According to MS1, TaAl4 (space group R-3m) has a volume of 17 Å³/atom.
At the r2SCAN level, ordered CaAs0.25P2.75 (space group P1) (ε_biax = +1% in the (100) plane) shows a volume of 23 Å³/atom.
At the PET-MAD-S 1.6 (machine-learned potential) level, BeCdO2 (space group I-42d) shows a volume of 10 Å³/atom.
According to r2SCAN, SrFeN (space group P4/nmm) has a volume of 17 Å³/atom.
According to r2SCAN, Hf2CuGe (space group P4/mmm) has a volume of 17 Å³/atom.
According to PET-OMAD-S+D3(BJ) (machine-learned potential), 3R-MoSe2 (space group R3m) (+1.5% uniaxial strain along [11-20]) has a volume of 19 Å³/atom.
According to AM05, Ti3VC3N (space group Amm2) has a volume of 9 Å³/atom.
According to PET-OMAD-S (machine-learned potential), BaZrP2 (space group R-3m) has a volume of 24 Å³/atom.
According to PET-OMat-S (machine-learned potential), CaNiCu2 (space group R3m) has a volume of 18 Å³/atom.
At the rSCAN level, Pb2Mg2STe2Se (space group Amm2) shows a volume of 30 Å³/atom.
At the PBEsol level, Ru2Ni (space group P-3m1) (+1.6% biaxial strain in the (0001) plane) shows a volume of 13 Å³/atom.
At the LDA level, Pd3Ag2AuO6 (space group P2/m) shows a volume of 13 Å³/atom.
According to PBEsol, Fr2Na2TeSe (space group Imma) has a volume of 37 Å³/atom.
According to N12-SX, zinc-blende HgTe has a volume of 35 Å³/atom. Experimentally, it has a volume of 34.01 Å³/atom (diffraction).
At the PET-OMat-S (machine-learned potential) level, Hg4SeTe3 (space group Pm) shows a volume of 35 Å³/atom.
According to HSE06, Sr4GeTeI2 (space group P2/m) has a volume of 39 Å³/atom.